First-principles data

Ag7Cu3 (space group P4/mmm) by HISS => calculated band gap 0.00 eV
KTlCdSiS4 (space group I222, No. 23) by DFT (PBEsol) => calculated band gap 2.73 eV
Ag2PbBr4 (010) (space group C2/m, No. 12), 11.2 Å film by hybrid DFT (HSE06) => calculated band gap 2.94 eV
TaWMo4 (100) (space group Cmmm, No. 65), 6.7 Å film by DFT (PBEsol) => calculated band gap 0.00 eV
CuIrRu8Ni6 (space group C2/m, No. 12) by hybrid DFT (HSE06) => calculated band gap 0.00 eV
orthorhombic LaYO3 (space group Pnma), (001) surface, 8.8 Å film by HISS => calculated band gap 5.13 eV
InSbTe3 (space group Pnma, No. 62), 2D form, 3 layers by HISS => calculated band gap 1.06 eV
Mg4In3Ga (110) (space group P4/mmm, No. 123), 4.5 Å film by hybrid DFT (HSE06) => calculated band gap 0.00 eV
Co3Zn (space group R-3m, No. 166) by hybrid DFT (HSE06) => calculated band gap 0.00 eV
SrO (space group P4_2/mnm, No. 136) by hybrid DFT (HSE06) => calculated band gap 3.64 eV [experiment: SrO (Fm-3m): band gap = 5.7 eV]
ScClI2 (space group C2/m), sheet, 1 layer by HISS => calculated band gap 3.89 eV
Zn4SSe3 (space group P3m1), (11-20) surface, 9.8 Å film by SCAN+rVV10 => calculated band gap 2.47 eV